Computed values

Q: What does PET-OMat-S (machine-learned potential) give for LaCuSi in P63/mmc, no. 194 (-3% strain applied along the [11-20] axis)?
A: The mean atomic volume is 21.2 Å³ per atom.
In experiments on unstrained LaCuSi (P63/mmc), the volume is 21.41 Å³/atom (diffraction).

Task: estimate the vdW-DF2 result for NbCuNi6 in Cmmm, no. 65 ((001) plane strained biaxially by -1%).
Answer: calculated band gap 0.00 eV

Q: What does DFT-r2SCAN give for Li2GaRhO4 in P2/m?
A: The min. optical phonon freq. at Γ (imag. as negative) is 167.3 cm-1, the relative permittivity εr (electronic contribution, averaged over directions) is 4.642 and the polarization-averaged long-wavelength refractive index is 2.155.

Q: What does DFT-r2SCAN give for RuGe2 in C2/m, no. 12 (remark: without LO-TO splitting)?
A: The highest phonon wavenumber at q = 0 (without LO–TO splitting) is 331 cm-1.

Q: What does SG4 give for Pb2SnS3 in Immm, no. 71 ((010) plane strained biaxially by +1%)?
A: The strain energy is 2.356 meV/atom and the mean biaxial stress (tension positive) is 1.544 GPa.

Task: estimate the DFT (LDA) result for Zr3HfTi2Ge2Si in Amm2, no. 38 (remark: doubtful: it includes the strain energy of another functional's geometry).
Answer: ΔE_mix vs. P-62m Zr3Ti3Ge2Si and P-62m Zr3Hf3Ge2Si 6.781 meV/atom

Task: estimate the SevenNet-l3i5 (machine-learned potential) result for YLuVAsO8 in I-4m2, no. 119.
Answer: Voigt–Reuss–Hill shear modulus 51.11 GPa, modulus of elasticity (Hill average) 135.4 GPa, c11 223.3 GPa, c12 47.97 GPa, c13 86.68 GPa and c33 291.7 GPa

Q: What does evGW0@r2SCAN give for Sr3SiO5 in P-43m, no. 215?
A: The calculated direct gap Eg,dir is 5.119 eV.

Task: estimate the DFT-HSE06 result for Ti6Nb2VZn3 in Cmmm, no. 65 ((001) plane strained biaxially by -2.4%).
Answer: calculated band gap 0.00 eV

Task: estimate the DFT (LDA) result for Ra2YSbO6 in Fm-3m, no. 225.
Answer: calculated direct gap Eg,dir 3.570 eV

Task: estimate the DFT-r2SCAN result for Pt3Rh in Cmmm, no. 65.
Answer: density of states within about 0.2 eV of the Fermi energy 1.781 states/eV per atom, Fermi-surface average of vF 3.413 10⁵ m/s, direction-averaged Drude plasma frequency 7.966 eV and ρ0λ averaged over transport directions 3.713 10⁻¹⁶ Ω m²

Task: estimate the HSEsol result for Lu6TeO12 in R-3, no. 148.
Answer: calculated band gap 4.69 eV

Task: estimate the r2SCAN+D3(BJ) result for CdZn2S3 in P31m, no. 157.
Answer: calculated direct gap Eg,dir 2.230 eV

Q: What does rVV10 give for ZrP2O6F2 in P-3m1, no. 164 ((0001) plane strained biaxially by +1%)?
A: The strain energy is 1.526 meV/atom and the mean biaxial stress (tension positive) is 1.775 GPa.

Q: What does PET-MAD-S 1.6 (machine-learned potential) give for K2LaAgI6 in P-3m1, no. 164 (remark: without LO-TO splitting)?
A: The highest phonon wavenumber at q = 0 (without LO–TO splitting) is 146 cm-1.

Task: estimate the PET-OMat-S (machine-learned potential) result for CaYIr4 in F-43m.
Answer: Voigt–Reuss–Hill shear modulus 69.67 GPa, modulus of elasticity (Hill average) 184.9 GPa, c11 254.1 GPa, c12 140.6 GPa, c44 79.87 GPa and Poisson's ratio (Voigt–Reuss–Hill average) 0.327

Task: estimate the DFT-r2SCAN result for BaZn3Si in I4mm.
Answer: phonon resistivity ρph perpendicular to c at T = 300 K 26.03 μΩ-cm, c-axis ρe-ph at 300 K 31.12 μΩ-cm, dimensionless electron–phonon coupling λel-ph 0.576 and mean free path le of conduction electrons at 300 K 5.873 nm

Task: estimate the DFT-PBEsol result for InBiO2 in C2/m.
Answer: heat of formation -1.26 eV atom⁻¹

Task: estimate the DFT-r2SCAN result for C54 TiSi2 in Fddd (-1.2% biaxial strain in the (001) plane).
Answer: mean atomic volume 13.7 Å³ per atom
Measurements on unstrained TiSi2 (Fddd) find a volume of 14.14 Å³/atom (diffraction).

Task: estimate the DD-RSH-CAM result for Cs2SrI3Cl in Immm, no. 71.
Answer: calculated band gap 6.60 eV

Task: estimate the PET-MAD-S 1.6 (machine-learned potential) result for KS in P-6m2, no. 187.
Answer: mean atomic volume 30.3 Å³ per atom

Q: What does DFT-r2SCAN give for Ag2HgSiS2Se2 in Fmm2, no. 42?
A: The direction-averaged hole mass mh (harmonic mean) is 0.682 m₀.

Task: estimate the r2SCAN+rVV10 result for Rb2MnI4 in I4/mmm, no. 139 ((001) plane strained biaxially by -1.5%).
Answer: maximum atom-resolved spin moment 4.570 Bohr magnetons

Q: What does DFT-PBEsol give for BaLa in P-3m1, no. 164?
A: The calculated band gap is 0.00 eV.

Q: What does DFT-HSE06 give for Ti3ZnIn2 in P4/mmm?
A: The mean atomic volume is 17.7 Å³ per atom.

Task: estimate the DFT-PBEsol result for CsGeSbI6 in P312, no. 149.
Answer: min. optical phonon freq. at Γ (imag. as negative) 16.85 cm-1, relative permittivity εr (electronic contribution, averaged over directions) 4.848 and polarization-averaged long-wavelength refractive index 2.202

Task: estimate the MS1 result for Rh2Pt in Immm, no. 71.
Answer: density of states within about 0.2 eV of the Fermi energy 1.388 states/eV per atom, Fermi-surface average of vF 4.469 10⁵ m/s, direction-averaged Drude plasma frequency 8.960 eV and ρ0λ averaged over transport directions 3.624 10⁻¹⁶ Ω m²

Task: estimate the PET-MAD-S 1.6 (machine-learned potential) result for Sc4As3S in Cmmm, no. 65.
Answer: bulk elastic modulus 85 GPa

Q: What does DFT-PBEsol give for Cd3MgS3Te in P3m1, no. 156?
A: The bulk elastic modulus is 53 GPa.

Task: estimate the GW (G0W0@PBE) result for SiH3Br in Cmc21 (at 1 GPa).
Answer: calculated direct gap Eg,dir 7.287 eV

Q: What does WC give for MgCdSe2 in P1, no. 1?
A: The calculated band gap is 1.29 eV.

Task: estimate the DFT-PBEsol result for Ruddlesden-Popper Sr2TiO4 in I4/mmm, no. 139 ((110) plane strained biaxially by +1.5%) (remark: without LO-TO splitting).
Answer: highest phonon wavenumber at q = 0 (without LO–TO splitting) 548 cm-1
Experimentally, unstrained Sr2TiO4 (I4/mmm) has a highest zone-centre phonon of 578 cm⁻¹ (powder, Raman).